Calculated properties

Crystal, Symmetry, Case, Method, Remark, Result, measured
zinc-blende AlP, F-43m, -, GGA-PBEsol, -, hole mass (harmonic mean over directions) 0.343 m_e; shear modulus (Hill average) 45.99 GPa; Young's modulus (Hill average) 117.3 GPa; elastic constant C11 128.3 GPa; elastic constant C12 66.18 GPa, -
tetragonal GaB2N2P, No. 119, -, r2SCAN meta-GGA, -, hole mass (harmonic mean over directions) 0.344 m_e; shear modulus (Hill average) 170.0 GPa; Young's modulus (Hill average) 403.9 GPa; elastic constant C11 459.6 GPa; elastic constant C12 33.86 GPa, -
trigonal BeCdSSe, No. 156, (0001)-plane biaxial strain: -2.25%, DFT-LDA, -, hole mass (harmonic mean over directions) 0.274 m_e, -
3R-copper aluminum oxide, -, -, GGA-PBE, doubtful, hole mass (harmonic mean over directions) 2.115 m_e, "hole mass 0.9 m_e (delafossite 3R, single crystal, in the basal plane, 300 K, ARPES)"
wurtzite indium phosphide, -, -, GGA-PBEsol, -, hole mass (harmonic mean over directions) 0.145 m_e; shear modulus (Hill average) 31.94 GPa; Young's modulus (Hill average) 82.63 GPa; elastic constant C11 112.9 GPa; elastic constant C12 48.91 GPa, "InP (F-43m): shear modulus 34.3 GPa (isotropic average of measured elastic constants), Young's modulus 86 GPa; InP (P63mc): hole mass 0.25 m_e (nanostructure, in the basal plane, magneto-photoluminescence up to 29 T)"
LaYO3, P3m1, at 6 GPa, r2SCAN meta-GGA, doubtful, hole mass (harmonic mean over directions) 1.202 m_e, -
half-Heusler ScNiSb, -, (111)-plane biaxial strain: +1%, rSCAN, doubtful: the gap is so narrow that the bands may be inverted, hole mass (harmonic mean over directions) 0.314 m_e, -
T2-MgAl2C2, No. 164, under 2 GPa pressure, PW91, -, hole mass (harmonic mean over directions) 0.618 m_e, -
InBN2, P-4m2, -, GGA-PBE, -, hole mass (harmonic mean over directions) 0.308 m_e, -
trigonal Ga2BP3, No. 156, -, GGA-PBEsol, -, hole mass (harmonic mean over directions) 0.240 m_e; shear modulus (Hill average) 65.28 GPa; Young's modulus (Hill average) 160.9 GPa; elastic constant C11 183.1 GPa; elastic constant C12 54.27 GPa, -
fluorite-type strontium fluoride, -, under 5 GPa pressure, SCAN, doubtful, hole mass (harmonic mean over directions) 2.138 m_e, -
rutile tin dioxide, No. 136, -, GGA-PBE, -, hole mass (harmonic mean over directions) 1.507 m_e, -
tetragonal MgZn2O3, No. 119, "+4.5% strain along [001], no Poisson relaxation", GGA-PBEsol, -, "hole mass (harmonic mean over directions) 0.647 m_e; energy relative to the unstrained cell 10.01 meV/atom; uniaxial stress, positive in tension 6.853 GPa", -
rhombohedral Zn2STe, No. 160, -1% strain applied along the [0001] axis, GLLB-SC, -, hole mass (harmonic mean over directions) 0.255 m_e, -
zinc-blende boron phosphide, No. 216, under 8 GPa pressure, PBE+D4, -, hole mass (harmonic mean over directions) 0.284 m_e, -
wurtzite copper(I) chloride, -, -, GGA-PBEsol, -, hole mass (harmonic mean over directions) 0.805 m_e; shear modulus (Hill average) 10.84 GPa; Young's modulus (Hill average) 30.72 GPa; elastic constant C11 72.48 GPa; elastic constant C12 53.98 GPa, "CuCl (F-43m): hole mass 1.8 m_e (single crystal), shear modulus 8.9 GPa, Young's modulus 24.8 GPa"
otavite (CdCO3), R-3c, -, GGA-PBEsol, -, hole mass (harmonic mean over directions) 1.642 m_e; shear modulus (Hill average) 35.04 GPa; Young's modulus (Hill average) 94.44 GPa; elastic constant C11 189.5 GPa; elastic constant C12 99.20 GPa, -
rock-salt calcium sulfide, No. 225, -, r2SCAN meta-GGA, -, hole mass (harmonic mean over directions) 0.531 m_e, -
trigonal ScAl2N3, No. 156, with the lattice vectors of GaAl2N3, r2SCAN+SOC, -, hole mass (harmonic mean over directions) 1.598 m_e, -
tetragonal Al3P2Sb, No. 119, (001)-plane biaxial strain: +0.8%, RPBE, doubtful, hole mass (harmonic mean over directions) 0.287 m_e, -
antifluorite potassium selenide, -, with the lattice vectors of K2S, GLLB-SC, doubtful, hole mass (harmonic mean over directions) 3.246 m_e, -
cubic cesium auride (CsAu), No. 221, (110)-plane biaxial strain: +1.2%, GGA-PBEsol, -, "hole mass (harmonic mean over directions) 0.145 m_e; shear modulus (Hill average) 7.91 GPa; Young's modulus (Hill average) 19.94 GPa; energy relative to the unstrained cell 0.799 meV/atom; mean in-plane stress, positive in tension 0.305 GPa", -
In2AlP3, I-4m2, -, GGA-PBEsol, -, hole mass (harmonic mean over directions) 0.207 m_e; shear modulus (Hill average) 35.91 GPa; Young's modulus (Hill average) 92.58 GPa; elastic constant C11 129.9 GPa; elastic constant C12 33.79 GPa, -
tetragonal InGaAl2P4, No. 111, -, DFT-LDA, -, hole mass (harmonic mean over directions) 0.275 m_e, -
half-Heusler LiMgAs, -, under 20 GPa pressure, LDA+SOC, -, hole mass (harmonic mean over directions) 0.318 m_e, -
rhombohedral GaAlP2, No. 160, with the lattice vectors of InAlP2, DFT-LDA, -, hole mass (harmonic mean over directions) 0.214 m_e, -
NaI, Fm-3m, -, PBEsol+D3, -, hole mass (harmonic mean over directions) 0.699 m_e, -
tetragonal InAl3Sb2As2, No. 115, -, GGA-PBEsol, -, hole mass (harmonic mean over directions) 0.145 m_e; shear modulus (Hill average) 30.32 GPa; Young's modulus (Hill average) 77.51 GPa; elastic constant C11 105.3 GPa; elastic constant C12 25.66 GPa, -
GePbC2, P-4m2, -, DFT-LDA, -, hole mass (harmonic mean over directions) 0.284 m_e; shear modulus (Hill average) 114.1 GPa; Young's modulus (Hill average) 274.1 GPa; elastic constant C11 330.2 GPa; elastic constant C12 30.54 GPa, -
trigonal Cs2Sb2Al2O7, No. 164, -, GGA-PBEsol, doubtful, hole mass (harmonic mean over directions) 5.681 m_e, -
cubic boron arsenide, -, -, DFT-LDA, -, hole mass (harmonic mean over directions) 0.239 m_e, -
trigonal CdSb2O6, No. 162, -, AM05, doubtful, hole mass (harmonic mean over directions) 3.211 m_e, -